DFT (r2SCAN) run on Cu4NiS4 in I-42m finished: bulk modulus B0 = 86 GPa
DFT (r2SCAN) run on CaNiAlSi2 in I-4m2 finished: bulk modulus B0 = 102 GPa
r²SCAN+rVV10 run on LaInAs in P4/nmm finished: bulk modulus B0 = 62 GPa
DFT (r2SCAN) run on Y8Si3PS4 in R-3m finished: bulk modulus B0 = 79 GPa
DFT (r2SCAN) run on Sc2PdAg in Fm-3m finished: bulk modulus B0 = 105 GPa
DFT (r2SCAN) run on Ti2MnAl3 in P63/mmc finished: bulk modulus B0 = 114 GPa
DFT (r2SCAN) run on AgB4O6F in C2 finished: bulk modulus B0 = 40 GPa
r²SCAN+rVV10 run on YCl3·6H2O in P2/c finished: bulk modulus B0 = 28 GPa
DFT (r2SCAN) run on La2MgIn9 in P4/mmm finished: bulk modulus B0 = 52 GPa
DFT (r2SCAN) run on Zr2NiIn5 in P42/mnm finished: bulk modulus B0 = 91 GPa
DFT (r2SCAN) run on MgPdF4 in Cmmm finished: bulk modulus B0 = 103 GPa
DFT (r2SCAN) run on Sr2Rh3IrSn4 in P-4m2 finished: bulk modulus B0 = 103 GPa
DFT (r2SCAN) run on La3Ru2Ga4 in C2/m finished: bulk modulus B0 = 79 GPa
DFT (r2SCAN) run on Ca2MgSi2O7 in P21/c finished: bulk modulus B0 = 67 GPa [experiment: Ca2MgSi2O7 (P-421m): bulk modulus 99 GPa (powder, synchrotron X-ray diffraction below about 1.7 GPa)]
DFT (r2SCAN) run on CsGaH2 in Pnma finished: bulk modulus B0 = 16 GPa
DFT (r2SCAN) run on MgAu2Ga2 in P63/mmc finished: bulk modulus B0 = 87 GPa
r²SCAN+U run on FeInF6 in P-31c finished: bulk modulus B0 = 45 GPa
DFT (r2SCAN) run on Zr4BN2 in Cmcm finished: bulk modulus B0 = 199 GPa
DFT (r2SCAN) run on Zr3Rh4Cu in Pmmm finished: bulk modulus B0 = 185 GPa
r²SCAN+rVV10 run on AgF2 in Pbcn finished: bulk modulus B0 = 43 GPa
DFT (r2SCAN) run on YRh2PtB in P4/mmm finished: bulk modulus B0 = 198 GPa
DFT (r2SCAN) run on Ir2TaAl in P4/mmm finished: bulk modulus B0 = 275 GPa
DFT (r2SCAN) run on Ti2CrPt in P4/mmm finished: bulk modulus B0 = 171 GPa
DFT (r2SCAN) run on CaIrPtGa2 in P4/nmm finished: bulk modulus B0 = 127 GPa
DFT (r2SCAN) run on CaCu4Sn2 in I4/mcm finished: bulk modulus B0 = 90 GPa
DFT (r2SCAN) run on AgCrZrS4 in Cm finished: bulk modulus B0 = 53 GPa
DFT (r2SCAN) run on V3C in Cmcm finished: bulk modulus B0 = 259 GPa
r²SCAN+rVV10 run on CaB2N2H10 in C2 finished: bulk modulus B0 = 22 GPa
DFT (r2SCAN) run on SrCaPtZn in Amm2 finished: bulk modulus B0 = 43 GPa
DFT (r2SCAN) run on Sr2AlSn2 in Ibam finished: bulk modulus B0 = 35 GPa
DFT (r2SCAN) run on MgZrAu2Zn2 in P-3m1 finished: bulk modulus B0 = 101 GPa
DFT (r2SCAN) run on Sc2ZnN in Cmcm finished: bulk modulus B0 = 115 GPa